Computed values

formula & space group & case & method & result & observed \\
\hline
BN & Fmm2 & sheet, 1 layer & HSE06@PBE & calculated smallest direct gap 6.115 eV & BN (hexagonal (h-BN), P63/mmc): smallest direct gap 6.4 eV (film, 300 K, photocurrent spectroscopy) \\
Mg2Zn3O5 & R-3m & - & optB88-vdW & calculated widest gap near the Fermi level 2.365 eV; calculated gap between filled and empty levels 2.365 eV & Zn0.6Mg0.4O (alloy, wurtzite, P63mc): optical gap 4.35 eV (film, 298 K, approximate, excitonic absorption edge, barrier layers, optical transmittance) \\
ordered WS1.5Se0.5 & #156 & neutral interstitial F, 24 atoms per supercell, pure elements as reference & rev-vdW-DF2 & formation energy 1.85 eV & - \\
ordered In0.75Al0.25Sb & #38 & - & LDA & lattice constant a 4.508 Å; lattice constant b 9.013 Å; lattice constant c 12.75 Å; density 5.504 g/cm³; mean distance to the nearest neighbour 2.725 Å; mean distance from In to its 4 nearest neighbours 2.785 Å & - \\
Mg3ZnO4 & Cm & under -1.5% of biaxial strain in the (11-20) plane & PBEsol & lattice constant a 5.602 Å; lattice constant b 3.332 Å; lattice constant c 10.03 Å & - \\
ordered Al0.5Ga0.5B2N3 & #6 & neutral vacancy on the N sublattice (site 3 of 6), 24-atom supercell & HSE06 & calculated widest gap near the Fermi level 2.433 eV; calculated gap between filled and empty levels 0.854 eV; net spin moment of the cell 1 μB; largest spin moment on one atom 0.302 μB & - \\
ZrGa3 & I4/mmm & (100) surface, 5.9 Å film & PBEsol & density of states within about 0.2 eV of the Fermi level 0.677 states/eV per atom & - \\
ordered Cd0.5Zn0.5S(11-20) slab & #160 & film thickness 3.9 Å & PBE+D3(BJ) & ionization potential 6.05 eV & - \\